{"compound": "Lu₂ZrO₅", "space_group": "C2/c", "method": "a fit to the RPA's screening (on r2SCAN's bands)", "screening parameter [Å⁻¹]": 1.42}
{"compound": "MoNiP", "space_group": "P6̄2m", "system": "(101̄0) surface plane, no spin", "method": "r2SCAN", "γ_surf [J m⁻²]": 2.2}
{"compound": "AgCuZnSnTe₄", "space_group": "I4̄", "method": "r2SCAN, harmonic", "1D u_rms(Cu) at 298 K (r2SCAN) [angstrom]": 0.1401}
{"compound": "BaLaCuO2(BO3)", "space_group": "P4bm", "method": "r2SCAN", "density ρ [g cm⁻³]": 6.12, "energy relative to competing phases [meV atom⁻¹]": -16, "E_coh [eV/atom]": 6.07}
{"compound": "Cs₇O₂I₃", "space_group": "Cmmm", "method": "r2SCAN+rVV10", "m*_DOS,e [m₀]": 0.48, "valence-band DOS effective mass [m₀]": 3.99, "minimum interband spacing to the next-higher band over near-edge electron states [eV]": 0.07, "electron effective mass in the lightest direction [m₀]": 0.34, "maximum directional electron effective mass [m₀]": 1.13, "energy separation between the CBM and the opposite-spin conduction band edge [eV]": 0.00}
{"compound": "inverse perovskite Pr₃InN", "method": "r2SCAN", "remark": "4f moments left out", "net magnetic moment μ [μB per atom]": 0.0}
{"compound": "SrGeTeO6", "space_group": "P312", "method": "r2SCAN", "volume [Å³/atom]": 14, "expt.": "volume = 13.34 Å³/atom (diffraction)"}
{"compound": "Hf₃GeN", "space_group": "Cmcm", "method": "anisotropic Eliashberg theory in r2SCAN", "Tc within anisotropic Migdal-Eliashberg theory at the r2SCAN level [K]": 0.5}
{"compound": "FeSiB", "space_group": "Cmcm", "method": "r2SCAN", "enthalpy of formation [eV/atom]": 0.1}
{"compound": "CdZn₄Te₅", "space_group": "I4̄", "method": "HSE06", "volume [Å³/atom]": 30}
{"compound": "V5SiB2", "space_group": "I4/mcm", "system": "wavelength: 430, thickness: 10", "method": "r2SCAN", "b* (yellowness/blueness)": 1, "CIELAB chroma C*_ab": 3, "solar absorptivity of a planar surface [%]": 44, "visible light transmittance of a film 10 nm thick [%]": 22, "width of the spectral range with hyperbolic behavior [eV]": 0.00, "ΔR between polarizations at 430 nm [points]": 4}
{"compound": "Hf₂GeN", "space_group": "P6₃/mmc", "method": "r2SCAN", "enthalpy of formation [eV/atom]": -1.2}
{"compound": "LaCoN3", "space_group": "P4bm", "method": "HSE06", "calculated band gap [eV]": 0.0}
{"compound": "Mn12Ru17", "space_group": "I-43m", "method": "r2SCAN", "enthalpy of formation [eV/atom]": 0.1}
{"compound": "Cs₂Cu₂ZrSe₄", "space_group": "C222", "method": "r2SCAN+rVV10", "density ρ [g cm⁻³]": 5.26, "energy relative to competing phases [meV atom⁻¹]": 13, "E_coh [eV/atom]": 4.13}
{"compound": "Hf₃GaC", "space_group": "Cmcm", "method": "r2SCAN", "net magnetic moment μ [μB per atom]": 0.0}
{"compound": "ScSeS", "space_group": "P-1", "method": "r2SCAN+rVV10", "modulus of rigidity (G) [GPa]": 34, "Young's modulus E [GPa]": 86}
{"compound": "antiperovskite La₃PbC", "method": "r2SCAN+rVV10, from the Fermi surface", "mean plasma frequency [eV]": 2.94}
{"compound": "RbAu₃Sn₄", "space_group": "P4/mmm", "method": "Ziman's formula (on r2SCAN's electron-phonon coupling, with PBEsol's spin-orbit correction)", "r2SCAN phonon-limited temperature coefficient of resistivity α at room temperature with any correction for spin-orbit coupling [% per K]": 0.340}
{"compound": "BaCuSiTe₃", "space_group": "Pc", "method": "strained cells' stresses (r2SCAN+rVV10)", "longitudinal modulus C_L as entered in AMSET [GPa]": 47}
{"compound": "Sc₅GeTe₄", "space_group": "I4/m", "method": "Meep, on r2SCAN+rVV10", "wire-grid polarizer extinction ratio at 248 nm [dB]": 31.7, "transmission of the wire grid at 248 nm [%]": 44}
{"compound": "Ba₄ZrTi₃O₁₂", "space_group": "I4mm", "method": "HSE06", "calculated band gap [eV]": 3.6}
{"compound": "Dy(OH)₂Br", "space_group": "P2₁/m", "method": "r2SCANh", "static dielectric constant ε_0": 10}
{"compound": "Cu₂CdSiSe₃S", "space_group": "Pmn2₁", "method": "HSE06", "calculated direct band gap [eV]": 1.82, "calculated band-gap energy (incl. SOC) [eV]": 1.79, "density ρ [g cm⁻³]": 5.09, "energy relative to competing phases [meV atom⁻¹]": 2}
{"compound": "AuSn5As4", "space_group": "I4/mmm", "method": "r2SCAN", "calculated band gap [eV]": 0.0}
{"compound": "CaY2O2", "space_group": "I4/mmm", "system": "(001) surface", "method": "PBEsol", "γ_surf [J m⁻²]": 0.7}
{"compound": "scheelite calcium wolframate", "system": "temperature: 300, mass of: Ca, mass: 87.6", "method": "Boltzmann equation in the hybrid HSE06, with Ca's mass set to 87.6", "orientationally averaged κ_ph at room temperature from the BTE with HSE06 force constants and an artificial mass for one element [W/mK]": 2.35, "largest eigenvalue of the κ_l tensor at room temperature (Peierls–Boltzmann equation, HSE06, mass of one species rescaled) [W/mK]": 2.37, "smallest principal value of the HSE06 BTE lattice thermal conductivity tensor at room temperature with the mass of one element artificially altered [W/mK]": 2.33, "HSE06 BTE anisotropy factor of κ_lat (max/min over directions) at room temperature with the mass of one atomic species changed": 1.02, "HSE06-BTE mean phonon thermal conductivity κ_ph at room temperature with no isotope disorder and the mass of one element substituted [W/mK]": 2.36, "HSE06-BTE average phonon linewidth normalized by frequency at room temperature with mass substitution on one element [%]": 3.02}
{"compound": "SrFe₂OS₂", "space_group": "Pmmn", "system": "temperature: 300", "method": "Boltzmann equation in the hybrid HSE06", "HSE06-BTE average phonon linewidth normalized by frequency at room temperature [%]": 2.56, "wave-like tunneling fraction of κ_L at room temperature from the Boltzmann transport equation with HSE06 [%]": 5.61}
{"compound": "murdochite-type Ni₆MnO₈", "method": "Boltzmann equation in r2SCAN+U", "coherence fraction κ_C/κ_L at room temperature (r2SCAN+U, BTE) [%]": 2.94, "mean fractional phonon linewidth ⟨Γ/ω⟩ at room temperature from r²SCAN+U [%]": 1.6}
{"compound": "V2Te2O9", "space_group": "Fdd2", "method": "HSE06", "remark": "without LO-TO splitting", "ω_max(Γ) [cm⁻¹]": 1064}
{"compound": "GaSn₂Bi", "space_group": "I4̄2d", "system": "(001) surface plane", "method": "r2SCAN", "γ_surf [J m⁻²]": 0.5}
{"compound": "wolframite-type scandium orthotantalate", "space_group": "P2/c", "method": "r2SCAN", "largest eigenvalue of κ_lat (r2SCAN, phonon BTE, T = 300 K) [W/mK]": 11.89}